DFT results

crystal	symmetry	system	theory	volume [Å³/atom]	experiment
ordered Sn0.5Ge0.5Se0.5Te0.5	#166	R-3m order with 12% unlike pairs	GGA-PBEsol	26.0	-
Ag2CdSe3SiTe	#8	at 0.5 GPa	r²SCAN	26.8	-
CdS2Se2Sn3	#166	-	MACE-MPA-0 (machine-learned potential)	25.2	-
AgHgRbTe2	#119	-	HSE	33.2	-
Au4Ag2Cd3	C2/m	-2.4% biaxial strain in the (010) plane	GGA-PBEsol	17.8	-
magnesium germanide	#129	-	MACE-MPA-0 (machine-learned potential)	20.5	-
F4O5Pb3Ti2	#139	at 4 GPa	MACE-MPA-0+D3(BJ) (machine-learned potential)	12.7	-
AcLi2NaP2	#164	-	PET-OMat-S (machine-learned potential)	20.3	-
beta-tellurium dioxide	#61	-1.6% uniaxial strain along [001]	HSE06+D3	15.6	unstrained TeO2 (Pbca): volume 15.36 Å³/atom (diffraction)
Cu2SiTe3	Imm2	-	r²SCAN+SOC	26.1	-
InMg5Ni	#123	+1.5% biaxial strain in the (001) plane	TPSS	20.8	-
pyrite-type SiO2	Pa-3	-	SevenNet-l3i5+D3(BJ) (machine-learned potential)	7.3	SiO2 (P3221): volume 12.56 Å³/atom (298 K, diffraction)
Hf5Pt3	#123	-	BEEF-vdW	19.4	-
BiCs2PZn2	#187	-	TPSS	34.0	-
AlIn5N7Y	#160	-	r²SCAN	12.3	-
Mg2Zn5S5Se2	Cm	-	r²SCAN	21.3	-